Computed values

DFT (r2SCAN) gives Zn$_2$CaH$_3$O$_3$F$_3$ (Cm, no. 8) an average volume per atom of 11 Å³ per atom.

DFT (PBEsol) gives AgLiCl$_2$ (P$\bar{4}$m2, no. 115) an average volume per atom of 23 Å³ per atom.

hybrid DFT (HSE06) gives CaSrBa$_2$Se$_4$ (Cmmm, no. 65) an average volume per atom of 33 Å³ per atom.

DFT (r2SCAN) gives Sc$_2$CH$_2$ (P$\bar{3}$m1, no. 164) (+1% biaxial strain in the (0001) plane) an average volume per atom of 11 Å³ per atom.

HSEsol gives WCa$_3$O$_6$ (C2/m, no. 12) an average volume per atom of 13 Å³ per atom. In experiments on WCa3O6 (P21/c), the volume is 12.91 Å³/atom (diffraction).

PET-MAD-S 1.6 (machine-learned potential) gives Zn$_3$Be$_3$S$_5$Se (P3m1, no. 156) (-1% biaxial strain in the (0001) plane) an average volume per atom of 17 Å³ per atom.

DFT (PBEsol) gives ordered InAs$_{0.8}$Sb$_{0.2}$ (R3m, no. 160) (-1.5% uniaxial strain along [11-20]) an average volume per atom of 29 Å³ per atom.

r²SCAN+D3(BJ) predicts that HSbS2 (C2/m) has an average volume per atom of 21 Å³ per atom.

rVV10 predicts that HfMoSe4 (#12) has an average volume per atom of 23 Å³ per atom.

PBEsol+D3(BJ) gives Ga3AlPAs3 (Amm2) (-0.75% biaxial strain in the (001) plane) an average volume per atom of 22 Å³ per atom.

DFT (r2SCAN) gives MnCo2Al3 (Cmmm) (remark: not the ground state) an average volume per atom of 12 Å³ per atom.

r²SCAN+SOC predicts that ZrSc$_2$N$_3$ (Immm, no. 71) has an average volume per atom of 12 Å³ per atom.

DFT (LDA) gives SrBa$_2$O$_3$ (Cmcm, no. 63) (at 1.5 GPa) an average volume per atom of 18 Å³ per atom.

PET-OMat-S (machine-learned potential) predicts that GaZnAsS (R3m, no. 160) has an average volume per atom of 22 Å³ per atom.

DFT (PBEsol) gives YbTl$_2$Cl$_4$ (I4/mmm, no. 139) an average volume per atom of 31 Å³ per atom.

PET-OMat-S (machine-learned potential) predicts that V$_3$TaCN$_3$ (P4mm, no. 99) has an average volume per atom of 10 Å³ per atom.

DFT (PBEsol) gives ordered HgS$_{0.25}$Te$_{0.75}$ (R3m, no. 160) an average volume per atom of 32 Å³ per atom.

N12 gives AuAg4In (Pm) an average volume per atom of 18 Å³ per atom.

DFT (LDA) gives IrLiRb$_2$Br$_6$ (P$\bar{3}$m1, no. 164) (+2.4% biaxial strain in the (11-20) plane) an average volume per atom of 28 Å³ per atom.

MACE-MPA-0 (machine-learned potential) predicts that Zn$_3$FeZr$_2$ (R$\bar{3}$m, no. 166) has an average volume per atom of 16 Å³ per atom.

DFT (r2SCAN) predicts that NiSi (Fm$\bar{3}$m, no. 225) has an average volume per atom of 13 Å³ per atom. In the lab, NiSi (Pnma) shows a volume of 12.15 Å³/atom (diffraction).

DFT (r2SCAN) gives MgScPtAu (F-43m) an average volume per atom of 17 Å³ per atom.

DFT (PBEsol) gives GeSiCSn (R3m, no. 160) an average volume per atom of 18 Å³ per atom.

HSE06+D3(BJ) gives Hf$_2$SSe$_2$Te (P3m1, no. 156) an average volume per atom of 24 Å³ per atom.